We ran r²SCAN+rVV10 on Rb2NaPaS4 (P2/m) and found that its mean electron mass is 9.00 m_e.

We ran r²SCAN+rVV10 on Mn2GeSe4 (I-42m) and found that its volume is 25.6 Å³/atom. Measurements on Mn2GeSe4 (Pnma) find a volume of 23.35 Å³/atom (diffraction).

When NaLiOsBr6 (P-31c) is calculated with DFT-HSE06, the theoretical band gap is 1.33 eV.

When TlSrCdBr$_{5}$ (C2/c, no. 15) is calculated with r²SCAN+rVV10, the nearest neighbours (Cd–Br) is 2.60 Å, the nearest neighbours (Sr–Br) is 2.93 Å and the nearest neighbours (Tl–Br) is 3.17 Å.